DFT results

We ran r²SCAN+U on MoPuF₆ (C2/m) and found that its volume per atom is 13.9 Å^3/atom.

We ran r²SCAN+U+rVV10 on TiVCl6 (P-31m) and found that its volume per atom is 24.1 Å^3/atom.

We ran r²SCAN on Eu₄AmO₁₀B₃ (Cm) and found that its volume per atom is 14.2 Å^3/atom.

When Ba2SmUO6 (I4/m) is calculated with r²SCAN+U, the volume per atom is 17.0 Å^3/atom.

When LaAuZn2Ge (I4mm) is calculated with r²SCAN, the volume per atom is 20.2 Å^3/atom.

We ran r²SCAN+rVV10 on Rb₄ICl₃ (I4/mmm) and found that its volume per atom is 39.0 Å^3/atom.

We ran r²SCAN+rVV10 on SrCdBi2 (I4/mmm) and found that its volume per atom is 30.9 Å^3/atom.

When MnGe (P6/mmm) is calculated with r²SCAN, the volume per atom is 15.2 Å^3/atom.

When CaAgLiBr₄ (Imma) is calculated with r²SCAN+rVV10, the volume per atom is 27.7 Å^3/atom.

We ran r²SCAN on IrRh₂V (Ama2) and found that its volume per atom is 13.5 Å^3/atom.

When MgMn2RuC (P4/mmm) is calculated with r²SCAN, the volume per atom is 13.2 Å^3/atom.

When PdCa₂Si₂ (C2/m) is calculated with r²SCAN, the volume per atom is 20.8 Å^3/atom.

When CuCa₂N (Cmcm) is calculated with r²SCAN, the volume per atom is 19.1 Å^3/atom.

We ran r²SCAN on Au₁₄MnGe (Amm2) and found that its volume per atom is 17.4 Å^3/atom.

We ran r²SCAN+rVV10 on KBiCuBr6 (C2) and found that its volume per atom is 33.3 Å^3/atom.

When Ti₆P₂O (C2/m) is calculated with r²SCAN, the volume per atom is 13.8 Å^3/atom.

When Sc6SbAs3S2 (C2/m) is calculated with r²SCAN, the volume per atom is 20.4 Å^3/atom.

When Ca3Au9Zn2 (Immm) is calculated with r²SCAN, the volume per atom is 20.6 Å^3/atom.

In experiments on C4H8AgNO2S (P212121), the volume is 9.73 Å³/atom (90 K, diffraction). We ran r²SCAN+rVV10 on C4H8AgNO2S (P212121) and found that its volume per atom is 9.4 Å^3/atom.

We ran r²SCAN+rVV10 on SnKS₃ (P1̄) and found that its volume per atom is 26.3 Å^3/atom.

Measurements on FeAsO4 (P21/c) find a volume of 12.36 Å³/atom (diffraction). We ran r²SCAN+U on FeAsO₄ (Pmn2₁) and found that its volume per atom is 11.1 Å^3/atom.

We ran r²SCAN on Cu₃MgP₂ (C2/m) and found that its volume per atom is 14.1 Å^3/atom.

We ran r²SCAN+rVV10 on KAgTcCl6 (P-31c) and found that its volume per atom is 27.4 Å^3/atom.

As measured, ZnP2O6 (Cc) has a volume of 13.17 Å³/atom (293 K, diffraction). We ran r²SCAN on ZnP₂O₆ (Cc) and found that its volume per atom is 13.2 Å^3/atom.

We ran r²SCAN+rVV10 on CuTlTe (P6̄m2) and found that its volume per atom is 27.2 Å^3/atom.

When Ti6VBi (Amm2) is calculated with r²SCAN, the volume per atom is 18.0 Å^3/atom.

We ran r²SCAN on Pt₄BaB₄ (I4/m) and found that its volume per atom is 14.2 Å^3/atom.

When Al₃NiCa (P2₁/m) is calculated with r²SCAN, the volume per atom is 17.9 Å^3/atom.

We ran r²SCAN on AlTlCs₂H₆ (Fm3̄m) and found that its volume per atom is 17.2 Å^3/atom.

When Al₂Ru₃Ta (P4/mmm) is calculated with r²SCAN, the volume per atom is 14.2 Å^3/atom.

When Zn₂Cu₃ (Fdd2) is calculated with r²SCAN, the volume per atom is 12.3 Å^3/atom.

We ran r²SCAN+rVV10 on TlSrSCl (R3m) and found that its volume per atom is 30.3 Å^3/atom.